Computed values

orthorhombic GeSe, +1.5% strain along [001], no Poisson relaxation | GW (G₀W₀@PBE) | calculated minimum direct band gap 1.245 eV [experimental value: unstrained GeSe (Pnma): smallest direct gap = 1.15 eV (single crystal, room-temperature absorption)]